Calculated properties

- Ag2HgSiTe4 [Pc, no. 7]: r2SCAN meta-GGA bulk modulus 42 GPa
- Ca6GeO8 [Fm-3m, no. 225]: r2SCANh net moment 0.0 μB per atom
- SrSc4O6 [Cmcm, no. 63]: r2SCAN meta-GGA density 4.55 g/cm³, energy above competing phases 78 meV/atom, cohesive energy 6.61 eV/atom, states at Fermi level 0.33 per eV per atom
- wurtzite MgSe [P63mc], temperature: 300: r2SCAN meta-GGA lattice thermal conductivity in its best direction at 300 K by the Boltzmann equation in r2SCAN 26.63 W/(m K), mean lattice thermal conductivity with one isotope of each element at 300 K by the Boltzmann equation in r2SCAN 26.75 W/(m K), share of the heat-carrying phonons' scattering that is by four-phonon collisions at 300 K by the Boltzmann equation in r2SCAN 18.8 %, free path beyond which half of the heat is carried at 300 K by the Boltzmann equation in r2SCAN 85.6 nm, lattice thermal conductivity along a at 300 K by the Boltzmann equation in r2SCAN 23.14 W/(m K), lattice thermal conductivity along b at 300 K by the Boltzmann equation in r2SCAN 23.14 W/(m K)
- NiPd3O4 [Pnnm, no. 58]: r2SCAN+U shear modulus 43 GPa, Young's modulus 120 GPa
- silver diphosphide [P2_1/c, no. 14]: r2SCAN meta-GGA volume 19 Å³ per atom [experiment: volume = 18.76 Å³/atom (diffraction)]
- Sc2Ni2SnTe [P-4m2, no. 115], temperature: 300: HSE06 hybrid DFT lattice thermal conductivity along c at 300 K by the Boltzmann equation in HSE06 10.76 W/(m K), rise in the lattice thermal conductivity in HSE06 at 300 K with one isotope of each element 4.9 %
- Sc2In8O11 [I4/m, no. 87]: r2SCAN meta-GGA energy of formation -2.0 eV per atom